Calculated properties

RuRh2Zn (P4/mmm)
functional: HSE12s
density of states within about 0.2 eV of the Fermi energy: 0.473 states/eV per atom
avg. Fermi velocity vF: 5.795 10⁵ m/s

CeCuOS (P4/nmm)
functional: PBEsol
average volume per atom: 15.3 Å^3/atom
measured: volume = 16.06 Å³/atom (diffraction)